Simulation summary

[r2SCAN+rVV10] CrVO5P (No. 15): volume = 11 Å³/atom
[PBEsol] Eu2O2(SO4) (C2/c): energy to lift an f electron into the empty bands, in the Hubbard-I limit = 8.7 eV
[HSE06] CoHf2SbTe2 (R3m): calculated band gap = 0.5 eV
[r2SCAN] Nb5B2P (No. 127): density = 7.48 g/cm³, energy above competing phases = 311 meV/atom, cohesive energy = 6.53 eV/atom, states at Fermi level = 0.57 per eV per atom
[HSE06] fergusonite NbLaO4: calculated band gap = 5.4 eV [measured: band gap = 4.35 eV (monoclinic fergusonite, powder, UV-vis diffuse reflectance)]
[r2SCAN+U] Mn2O3(OH) (C2/m): largest atomic moment = 3.40 μB, magnetisation = 0.65 T, lead of parallel spins over the best other order = -18 meV per magnetic atom
[r2SCAN] Ir2YK3O9 (No. 194): calculated least direct gap = 0.82 eV
[r2SCAN] Bi2TlBa5 (No. 140): formation energy = -0.9 eV/atom